ordered Zn3Sb1.5As0.5 (space group R-3m) by PET-MAD-S 1.6 (machine-learned potential) -> volume 23.5 Å³ per atom
Ge3SSe2 (space group P-3m1) by PBEsol -> volume 20.7 Å³ per atom
calcium titanium tantalum oxide (Ca2TiTaO6) (space group P4/mmm), pressure: 12 GPa by PBE -> volume 11.7 Å³ per atom
Ga3Sc2Sb5 (space group Imm2) by PET-MAD-S 1.6 (machine-learned potential) -> volume 31.8 Å³ per atom
ordered TiSnS3.5Se0.5 (space group P3m1), under uniaxial strain of +1.2% in the [1-100] direction by PBE+D3(BJ) -> volume 21.1 Å³ per atom
ruthenium cobalt nickel silicide (RuCoNiSi6) (space group I4mm), pressure: 4.5 GPa by r2SCAN -> volume 13.1 Å³ per atom
Ba-Au compound BaAu5 (space group P6/mmm), under uniaxial strain of +3% in the [1-100] direction by PET-OMAD-S (machine-learned potential) -> volume 21.6 Å³ per atom [experiment: unstrained BaAu5 (P6/mmm): volume 21.23 Å³/atom (diffraction)]
thortveitite-type O7V2Zn2, ε_biax = +3% in the (010) plane by PBEsol -> volume 12.3 Å³ per atom [experiment: unstrained O7V2Zn2 (C2/m): volume 12.71 Å³/atom (diffraction)]
ordered Ta0.75Nb0.25Ru (space group Pmmm) by MACE-MPA-0 (machine-learned potential) -> volume 16.2 Å³ per atom
NaCuO (space group I4/mmm), +1% biaxial strain in the (001) plane by LDA -> volume 14.4 Å³ per atom [experiment: unstrained NaCuO (I4/mmm): volume 15.27 Å³/atom (diffraction)]
tin oxide (SnO) (space group Pmn2_1) by PET-OMAD-S+D3(BJ) (machine-learned potential) (remark: doubtful: it relaxed to a cell whose proportions differ from the given one's by over 8%) -> volume 16.5 Å³ per atom [experiment: SnO (P4/nmm): volume 17.46 Å³/atom (diffraction)]
24R-CSi (space group R3m), ε_biax = +2.4% in the (10-10) plane by PBE -> volume 10.9 Å³ per atom [experiment: unstrained CSi (24-layer polytype, R3m): volume 10.37 Å³/atom (diffraction)]
Ru-Ni-Cu-Al compound Ru3NiCuAl3 (space group Amm2), ε_biax = +1% in the (001) plane by PBE -> volume 13.3 Å³ per atom
perovskite F3KZn, under uniaxial strain of -0.75% in the [001] direction by r2SCAN -> volume 13.2 Å³ per atom [experiment: unstrained F3KZn (Pm-3m): volume 13.29 Å³/atom (diffraction)]
barium strontium titanium oxide (Ba2SrTi3O9) (space group Amm2), ε_biax = -0.8% in the (001) plane by PBEsol -> volume 12.2 Å³ per atom
ordered Cd0.5Zn0.5Te (space group P3m1), pressure: 1.5 GPa by PET-OMat-S (machine-learned potential) -> volume 31.7 Å³ per atom